First-principles data

Al8P5Sb3 (space group Pm, #6) / ωB97X / calculated bandgap 5.29 eV
CdZn3Se4 (space group R3m, #160), +1.2% biaxial strain in the (11-20) plane / GW (G0W0@r2SCAN) / calculated min. direct gap 1.865 eV; vs measured: CdZn3Se4 (alloy, F-43m): band gap = 2.46 eV (film, 15 K, photoluminescence)
ScCo3Al4 (space group Im-3m, #229) / DFT-LDA / volume 12.6 Å^3/atom
HgCd3SeTe3 (space group P3m1) / B1WC / calculated bandgap 0.76 eV
YTiPt (space group P4/nmm, #129) / GGA-PBEsol / bulk modulus K 113 GPa
Au (gold) (space group Fm-3m, #225) / r2SCAN meta-GGA / unit-cell parameter a 4.129 angstrom / calculated density 18.59 g/cc / mean NN distance 2.919 angstrom / average distance d_avg from Au to the 12 nearest atoms 2.919 angstrom; vs measured: a = 4.08 Å (fcc), density = 19.3 g/cm³ (pure)
YMoN3 (space group Cmcm, #63) / r2SCAN meta-GGA / formation energy from the elements -1.11 eV per atom
Sr2GeN2F2 (space group P-3m1, #164) / r2SCAN+D3(BJ) / wavenumber of the lowest-lying optical phonon at the Brillouin zone centre (negative if imaginary) 68.72 cm⁻¹ / average electronic part of the relative permittivity 3.092 / static refractive index n(0) averaged over directions 1.758
NiAg2 (space group I4/mmm) / HSE06 hybrid DFT / formation energy from the elements 0.27 eV per atom
ZnGa2SSe3 (space group P1, #1) / PBEsol+D3(BJ) / me* 0.15 m_0
AgAuSn4Bi6 (space group P1, #1) / PET-MAD-S 1.6 (machine-learned potential) / bulk modulus K 37 GPa
InNbO4 (indium niobate) (space group F-43m, #216) / SCAN+rVV10 / volume 29.2 Å^3/atom; vs measured: InNbO4 (P2/c): volume = 11.96 Å³/atom (diffraction)
TiW2Pt (space group Ama2, #40) / r2SCAN+SOC / near-Fermi-level density of states (DOS, window half-width ≈ 0.2 eV) 0.841 states/eV per atom
SrPbO3 (strontium plumbate) (space group R-3, #148) / r2SCAN meta-GGA / formation energy from the elements -1.91 eV per atom; vs measured: SrPbO3 (Pnma): formation enthalpy = -949.4 kJ/mol (powder, 298.15 K, isoperibol solution calorimetry in 6M HCl)
Sr4CaO5 (space group I4/m, #87) / HSE06 hybrid DFT (remark: doubtful) / me* 0.52 m_0
Pb3ZnSe3Te (space group R3m) / r2SCAN meta-GGA / calculated min. direct gap 0.834 eV